hafnium tantalum iron antimonide (HfTaFe$_{2}$Sb$_{2}$) (I$\bar{4}$2d, #122) | DFT-PBE | volume per atom: 18.3 Å³/atom
yttrium osmium boride (Y$_{2}$Os$_{3}$B$_{5}$) (C2, #5) | DFT-PBE | volume per atom: 13.8 Å³/atom
magnesium molybdenum oxide (MgMo$_{2}$O$_{7}$) (R$\bar{3}$, #148) | DFT-r2SCAN | volume per atom: 19.0 Å³/atom; vs experimental value: MgMo2O7 (P21/c): volume = 15.68 Å³/atom (diffraction)
CuMnC$_{2}$O$_{6}$ (P$\bar{1}$, #2) | r2SCAN+U | volume per atom: 9.8 Å³/atom